RbBC4N4 (space group I4_1/a, no. 88); DFT (r2SCAN); mean atomic volume: 18.6 A^3/atom
KFe(SeO3)2 (space group R-3); r2SCAN+U; mean atomic volume: 15.4 A^3/atom
TiGeAs (space group P4/nmm); DFT (PBEsol); mean atomic volume: 16.2 A^3/atom
GePo7O16 (space group C2/c, no. 15); DFT (r2SCAN); mean atomic volume: 14.0 A^3/atom
Sc2SbSe (space group R-3m, no. 166); DFT (r2SCAN); mean atomic volume: 22.8 A^3/atom
Zr2AlC MAX phase; DFT (r2SCAN); mean atomic volume: 17.4 A^3/atom
La4Bi2O9 (space group P1); hybrid DFT (HSE06); mean atomic volume: 19.9 A^3/atom
zinc-blende CdTe (space group F-43m); r2SCAN+rVV10; mean atomic volume: 34.6 A^3/atom [measured: volume 34.01 Å³/atom (diffraction)]